First-principles data

DFT (r2SCAN) run on Al₂O₆PbZr(11-20) surface (P-3m1), 6.9 Å thick finished: calculated band-gap energy = 1.74 eV
DFT (r2SCAN) run on Ca₃InO(11-20) surface (P6₃/mmc), 6.8 Å thick finished: calculated band-gap energy = 0.00 eV
hybrid DFT (HSE06) run on AgInSn2 (P4/mmm), (110) surface, 7.0 Å film finished: calculated band-gap energy = 0.00 eV
hybrid DFT (HSE06) run on As₄B₂GaIn(010) surface (P1), 3.7 Å thick finished: calculated band-gap energy = 1.89 eV
HSE12 run on CoSn4 (I41/acd), (110) surface, 8.7 Å film finished: calculated band-gap energy = 0.00 eV
optPBE-vdW run on Mg₃Pt₂Rh(10-10) surface (P-3m1), 7.6 Å thick finished: calculated band-gap energy = 0.00 eV
M06-SX run on Br₂Cl₂FrK₂Rb (P2/m) finished: calculated band-gap energy = 5.58 eV
DFT (r2SCAN) run on Mg2CdHf3N6 (P31m) finished: calculated band-gap energy = 2.76 eV
hybrid DFT (HSE06) run on BrNZn₂ (Pna2₁) finished: calculated band-gap energy = 3.34 eV [experimental value: band gap 3.28 eV]
HSE12s run on NbFeGe (Pnma), (010) surface, 9.5 Å film finished: calculated band-gap energy = 0.00 eV
rev-vdW-DF2 run on tetragonal CeC2 (I4/mmm) finished: calculated band-gap energy = 0.00 eV [experimental value: band gap 0 eV (CaC2 type, metallic, no gap)]
HSE12 run on HfS₈Sn₂Zr(100) surface (I-4m2), 12.5 Å thick finished: calculated band-gap energy = 1.80 eV
DFT-PBEsol run on Mg₃Rh₄V(110) surface (P4/mmm), 8.6 Å thick finished: calculated band-gap energy = 0.00 eV
HSEsol run on Co₂FePt (P4mm) finished: calculated band-gap energy = 0.00 eV
GAM run on half-Heusler AsHfRh(110) surface, 8.5 Å thick finished: calculated band-gap energy = 0.00 eV
DFT-PBEsol run on Cu₂V, (101)-oriented film, film thickness ~10 Å, {331}-oriented with respect to the parent cubic axes, Ag in place of the outermost Cu finished: calculated band-gap energy = 0.00 eV
DFT (r2SCAN) run on CuRh₂W, (100)-oriented film, t_film ≈ 8 Å, surface ∥ parent {110}_tet, Co replacing the outermost Cu finished: calculated band-gap energy = 0.00 eV
r2SCAN+rVV10 run on ZrNiBi (F-43m) finished: calculated band-gap energy = 0.00 eV
hybrid DFT (HSE06) run on Cd₄SSeTe₂ (Pm) finished: calculated band-gap energy = 0.95 eV
hybrid DFT (HSE06) run on Mg₃Se₂Te(010) surface (Cc), 13.0 Å thick finished: calculated band-gap energy = 3.39 eV
hybrid DFT (HSE06) run on In2AuCoSb2 (R-3m), (11-20) surface, 4.4 Å film finished: calculated band-gap energy = 0.00 eV
r2SCAN+rVV10 run on Co₅FeNi₁₂ (Cmmm) finished: calculated band-gap energy = 0.00 eV
DFT (LDA) run on Ni₃O₆Tl(100) surface (C2/m), 9.4 Å thick finished: calculated band-gap energy = 0.00 eV
hybrid DFT (HSE06) run on BiLiSrTe₃ (P2₁/m) finished: calculated band-gap energy = 1.75 eV
HSE12 run on CuRh₃(11-20) surface (P-6m2), 6.7 Å thick finished: calculated band-gap energy = 0.00 eV
DFT-PBEsol run on NSc₃Zn (R-3c) finished: calculated band-gap energy = 0.00 eV
DFT-PBEsol run on AlCaPt, (10-10)-oriented film, ca. 12 Å thick, in the ordered crystal's own setting, outermost Ca sites occupied by Sr finished: calculated band-gap energy = 0.00 eV
hybrid DFT (HSE06) run on La₂O₅Sn(100) surface (Pbam), 9.8 Å thick finished: calculated band-gap energy = 3.68 eV
hybrid DFT (HSE06) run on CoNiSn₄ (R-3m) finished: calculated band-gap energy = 0.00 eV
PBEsol+DMFT run on PdRh3Ni4As2P2 (I4mm) finished: calculated band-gap energy = 0.00 eV
PBEsol+DMFT run on Br₂Cl₆MoW (Imm2) finished: calculated band-gap energy = 0.00 eV
DFT-PBEsol run on CN₃Ti₂Zr₂(11-20) surface (R3m), 4.7 Å thick finished: calculated band-gap energy = 0.00 eV